{"compound": "Cu2NiSe3", "space_group": "P-6m2", "method": "SevenNet-0 (machine-learned potential)", "E_f [eV/atom]": -0.12}
{"compound": "GaN", "method": "PBE", "B_0 [GPa]": 172, "experiment": "bulk modulus 188 GPa (hexagonal)"}
{"compound": "In2GaAl2P5", "space_group": "R3m", "method": "vdW-DF2", "remark": "doubtful: it includes the strain energy of another functional's geometry", "E_f [eV/atom]": -0.46}
{"compound": "CsHgBr3", "space_group": "P63/mmc", "method": "PBEsol", "calculated minimum vertical band gap [eV]": 1.581, "experiment": "CsHgBr3 (trigonal noncentrosymmetric, P32): band gap 3.0 eV (powder, UV-vis diffuse reflectance)"}
{"compound": "Si2GeO6", "space_group": "C222", "system": "(010) biaxial strain, ε = -2%", "method": "LDA", "remark": "doubtful", "m_h* (harmonic average over directions) [m_0]": 2.787}
{"compound": "In4GaAs3Sb2", "space_group": "Cm", "method": "PET-OMAD-S+D3(BJ) (machine-learned potential)", "atomic volume [Å^3/atom]": 28.4}
{"compound": "Mg3ZnO4", "space_group": "Pm-3m", "system": "(001) biaxial strain, ε = -1%", "method": "LDA", "atomic volume [Å^3/atom]": 9.2}
{"compound": "Ga4TeSeS2", "space_group": "P3m1", "method": "PET-MAD-S 1.6+D3(BJ) (machine-learned potential)", "atomic volume [Å^3/atom]": 24.2}
{"compound": "Ti5CN4", "space_group": "R-3m", "method": "PBEsol", "electronic DOS in a window of about ±0.2 eV centered on the Fermi energy [states/eV per atom]": 0.394}
{"compound": "B2 RuAl", "space_group": "Pm-3m", "system": "6 GPa", "method": "SCAN", "calculated VBM–CBM gap [eV]": 0.00, "experiment": "RuAl (Pm-3m) at ambient pressure: band gap 0 eV (metallic, no gap)"}
{"compound": "ZrSeTe", "space_group": "P-6m2", "method": "LDA", "atomic volume [Å^3/atom]": 26.4}
{"compound": "MoFeGa", "space_group": "I4mm", "method": "PBE", "remark": "doubtful", "electronic DOS in a window of about ±0.2 eV centered on the Fermi energy [states/eV per atom]": 0.746, "average Fermi velocity [10⁵ m/s]": 2.972}